Computed values

crystal & symmetry & system & method & remark & result & experimental value \\
\hline
Ge$_2$Hf$_3$ & P4/mbm & - & revPBE+D3 & - & cell volume per atom 18.3 Å³ per atom & - \\
alpha-GeSe & - & - & RPBE & it relaxed far from the starting structure & ε$_s$ 9.0 & - \\
BrCdHgS & Cmmm & - & PBE & - & cell volume per atom 29.4 Å³ per atom & - \\
defect chalcopyrite Ga$_2$HgS$_4$ & - & - & r2SCAN, corrected for spin-orbit coupling & - & enthalpy of formation -0.68 eV atom⁻¹ & - \\
AlF$_6$LiSr & P-31c & - & r2SCAN & - & calculated direct gap E$_g$^dir 8.38 eV & optical gap 10.4 eV (optical absorption edge) \\
Ge$_3$Mo$_5$ & P6$_3$/mcm & - & rev-vdW-DF2 & - & a-axis lattice constant 7.421 Å; c lattice constant 5.120 Å & - \\
γ-BrCu & - & - & HSE06+D3 & - & top Γ-point phonon frequency ν$_{max}$ with the long-range dipole-dipole (LO-TO) correction 175 cm-1; long-wavelength LO phonon frequency ω$_{LO}$ 175 cm-1 & zone-centre LO phonon 170 cm⁻¹ (zincblende, 40 K) \\
hcp Y & P6$_3$/mmc & - & SCAN & - & cell volume per atom 33.6 Å³ per atom & volume 33.79 Å³/atom (diffraction) \\
bowieite (Rh$_2$S$_3$) & - & - & MS2 & - & a-axis lattice constant 8.507 Å; lattice constant b 6.004 Å; c lattice constant 6.171 Å & a = 8.462, b = 5.985, c = 6.138 Å (diffraction, on the paper's own axes) \\
rock-salt CZr & Fm-3m & - & revTPSS & - & compression modulus 229 GPa & bulk modulus 220 GPa (single crystal, 298 K) \\
As$_2$Fe$_2$Sr & I4/mmm & - & vdW-DF3-opt2 & the same as without the splitting, since it is a metal in vdW-DF3-opt2 & top Γ-point phonon frequency ν$_{max}$ with the long-range dipole-dipole (LO-TO) correction 295 cm-1 & - \\
rock-salt PbS & - & - & optB86b-vdW & - & enthalpy of formation -0.60 eV atom⁻¹ & formation enthalpy -100.4 kJ/mol (298 K) \\
I$_4$Si & Pa-3 & - & PET-MAD (a learned potential that was trained on r2SCAN), at its own relaxed structure and not DFT's & - & cell volume per atom 44.8 Å³ per atom & volume 42.98 Å³/atom (diffraction) \\
NbFeSb & F-43m & - & BLYP & - & cell volume per atom 18.4 Å³ per atom & - \\
rock-salt VN & Fm-3m & - & r2SCAN-L & - & a-axis lattice constant 4.145 Å & a = 4.137 Å (fcc) \\
chalcopyrite CuFeS$_2$ & - & - & r2SCAN0 & - & Debye temp. 325 K & Debye temperature 294 K (chalcopyrite) \\
WTe2 & Pmn21 & - & OFR2 & - & cell volume per atom 26.4 Å³ per atom & - \\
Lu5In3 & P63/mcm & - & vdW-DF3-opt2 & - & enthalpy of formation -0.34 eV atom⁻¹ & - \\
Heusler Co$_2$GaTi & - & - & PET-OMATPES (a learned potential that was trained on r2SCAN), at its own relaxed structure and not DFT's & - & cell volume per atom 12.2 Å³ per atom & volume 12.47 Å³/atom (diffraction) \\
GeHfO$_4$ & I4$_1$/a & - & r2SCAN0 & - & enthalpy of formation -2.89 eV atom⁻¹ & - \\
BrSSb & Pnma & - & rVV10 & - & cell volume per atom 27.6 Å³ per atom & volume 26.18 Å³/atom (diffraction) \\
Bi$_2$CaMg$_2$ & P-3m1 & - & revPBE & - & a-axis lattice constant 4.833 Å; c lattice constant 7.807 Å & a = 4.733, c = 7.678 Å (CaAl2Si2 type, trigonal, 300 K, neutron powder diffraction) \\
AuHf & P4/nmm & - & r2SCAN & - & cohesion energy 5.50 eV atom⁻¹ & - \\
CsCl-type HoRh & - & - & revPBE & - & enthalpy of formation -0.87 eV atom⁻¹ & formation enthalpy -174 kJ/mol (298 K, high temperature calorimetry) \\
Tl3VS4 & I-43m & - & SCAN & - & a-axis lattice constant 7.565 Å & a = 7.497 Å (cubic) \\
tetragonal OSn & - & - & vdW-DF-cx & - & enthalpy of formation -1.36 eV atom⁻¹ & formation enthalpy -286 kJ/mol (tetragonal) \\
Bi$_2$O$_2$Se & I4/mmm & - & PBE+D3 & - & a-axis lattice constant 3.890 Å; c lattice constant 12.195 Å & a = 3.89 Å (body-centred tetragonal layered, X-ray diffraction) \\
OS$_6$Sn$_2$Sr$_2$Zn & P-42$_1$m & single point on the r2SCAN geometry & HISS & - & calculated direct gap E$_g$^dir 3.70 eV & band gap 3.52 eV (tetragonal) \\
CoLi$_3$MnNiO$_6$ & C2 & - & rev-vdW-DF2 & without LO-TO splitting & highest phonon wavenumber at q = 0 (without LO–TO splitting) 575 cm-1 & - \\
rock-salt SbY & Fm-3m & - & vdW-DF2 & - & a-axis lattice constant 6.359 Å & a = 6.165 Å (single crystal, 293 K, single-crystal X-ray diffraction) \\
Al$_6$Ca$_4$O$_{16}$W & I-43m & - & PBE+D3 & D3 may have made this false & enthalpy of formation -2.95 eV atom⁻¹ & - \\
GeMnRu$_2$ & Fm-3m & - & BEEF-vdW & - & cell volume per atom 13.7 Å³ per atom & - \\